First-principles data

[r²SCAN] RuHf₆Sb₂ [P-62m, #189]: volume per atom = 21.0 A^3/atom
[r²SCAN] HgAgCs₄O₄ [C2/m, #12]: volume per atom = 27.9 A^3/atom
[r2SCAN+U] CrKF₂ [I4/mcm, #140]: volume per atom = 17.0 A^3/atom
[r2SCAN+D4] H₂SeO₃ [P2₁2₁2₁, #19]: volume per atom = 11.1 A^3/atom
[r2SCAN+rVV10] PrTlTe₂ [R-3m, #166]: volume per atom = 36.5 A^3/atom
[r2SCAN+rVV10] AgKTe [Pnma, #62]: volume per atom = 28.4 A^3/atom
[r²SCAN] InMnNaS₃ [P6₃mc, #186]: volume per atom = 21.1 A^3/atom
[PBE] orthorhombic perovskite NaSbO₃: volume per atom = 11.8 A^3/atom [observed: volume = 11.21 Å³/atom (diffraction)]